Computed values

Within DFT-PBEsol, Si2N2O (Cmc21) is found to have a shear modulus (Hill average) of 92.76 GPa, a Young's modulus (Hill average) of 223.3 GPa, a Poisson's ratio (Hill average) of 0.204, a longitudinal speed of sound in a polycrystal of 9.482 km/s and a transverse speed of sound in a polycrystal of 5.784 km/s. In experiments on it, the shear modulus is 90.6 GPa (polycrystal, 100% dense, ultrasonic pulse-echo overlap and resonance), the Young's modulus is 220 GPa (ceramic, hot-pressed) and the Poisson's ratio is 0.2 (ceramic, extrapolated to zero porosity, MgO additive, ultrasonic phase comparison). Rh$_{2}$IrTa (P4/mmm) was studied in DFT-PBEsol, where its bulk modulus equals 315 GPa. Within DFT-r2SCAN, Ga$_{2}$LiGe (Fm$\bar{3}$m) is found to have a density of 5.153 g/cm³, a mean distance to the nearest neighbour of 2.841 Å, a lattice constant a of 6.560 Å and a mean distance from the Ga site to its 8 nearest neighbours of 2.841 Å. Within PET-OMAD-S (machine-learned potential), sellaite (MgF$_{2}$) (at 3 GPa) is found to have a volume of 10.7 Å³/atom. Measurements on MgF2 (P42/mnm) at ambient pressure find a volume of 10.87 Å³/atom (diffraction).